rhombohedral Ga$_{4}$Al$_{3}$P$_{6}$As in R3m was studied in PET-OMat-S (machine-learned potential), where its elastic stiffness coefficient c$_{44}$ equals 41.55 GPa, its ν$_{H}$ equals 0.242, its Vickers hardness predicted by an empirical model equals 7.099 GPa, its longitudinal acoustic velocity (polycrystalline average) equals 6.317 km/s, its isotropic aggregate V$_{S}$ equals 3.684 km/s and its Debye temperature derived from elastic moduli equals 439.2 K.
cubic K$_{3}$TeO$_{4}$F in P$\bar{4}$3m was studied in HSE06 hybrid DFT, where its calculated bandgap energy equals 5.13 eV.
monoclinic BaHfSb$_{2}$O$_{8}$ in C2/m (+1.5% biaxial strain in the (001) plane) was studied in r2SCAN meta-GGA (remark: doubtful), where its hole effective mass (harmonic mean over directions) equals 3.749 m0.
Within r2SCAN meta-GGA, tetragonal Ag$_{6}$GeSO$_{8}$ in I4$_{1}$/amd (+0.5% biaxial strain in the (001) plane) is found to have an average volume per atom of 14.0 Å³ per atom. Experimentally, unstrained Ag6GeSO8 (I41/amd) has a volume of 14.42 Å³/atom (diffraction).
orthorhombic Ni$_{3}$GeS$_{4}$ in Pmm2 was studied in r2SCAN meta-GGA, where its density equals 4.710 g/cm³ and its average nearest-neighbor distance ⟨d$_{NN}$⟩ equals 2.180 Å.
Sc2SbSe in R-3m (on the lattice of Sc2SbTe) was studied in DFT (PBEsol), where its Debye temperature derived from elastic moduli equals 298.5 K.
TaRu4Ge3 in I4/mmm was studied in DFT (PBEsol), where its density of electronic states g(E) within roughly 0.2 eV on either side of the Fermi level equals 0.750 states/eV per atom.
Within HSEsol, tetragonal MgHfN$_{2}$ in I4$_{1}$/amd is found to have a calculated bandgap energy of 1.69 eV.